Computed values

Task: estimate the DFT-PBE result for NbHfCo₄Si₄ (space group No. 65) ((010)-plane biaxial strain: +0.8%).
Answer: mean atomic volume 13 Å3/atom

Q: What does SevenNet-l3i5+D3(BJ) (machine-learned potential) give for tetradymite-type Sb2SeTe2 (space group R-3m) (-2% biaxial strain in the (0001) plane)?
A: The mean atomic volume is 29 Å3/atom.
As measured, unstrained Sb2SeTe2 (R-3m) has a volume of 30.32 Å³/atom (302 K, diffraction).

Q: What does rigid-ion Morse (force field) give for SrAl2TiO6 (space group Imm2) (-2% biaxial strain in the (010) plane)?
A: The strain-induced change in total energy is 9.152 meV per atom and the average in-plane stress (tensile positive) is -7.139 GPa.

Task: estimate the BLYP result for MgPb3Zn2Te6 (space group P3m1) (on the lattice of MgCd3Zn2Te6) (remark: doubtful).
Answer: density of states within about 0.4 eV of the Fermi energy 0.053 states/eV per atom

Q: What does PBEsol+SOC give for MgAg (space group R-3m) (remark: doubtful)?
A: The mean Fermi speed is 10.66 10⁵ m/s.

Q: What does r²SCAN+rVV10 give for MnCrB₈ (space group No. 12)?
A: The density of states within about 0.2 eV of the Fermi energy is 0.093 states/eV per atom, the spin polarization around the Fermi energy is 6.39 % and the maximum spin magnetic moment on a single atom is 0.802 Bohr magnetons.

Q: What does optB86b-vdW give for VPbGe₂ (space group No. 123)?
A: The enthalpy of formation is 0.5 eV/atom.

Task: estimate the DFT-PBE result for Al₃PAsSb (space group No. 156).
Answer: mean atomic volume 25 Å3/atom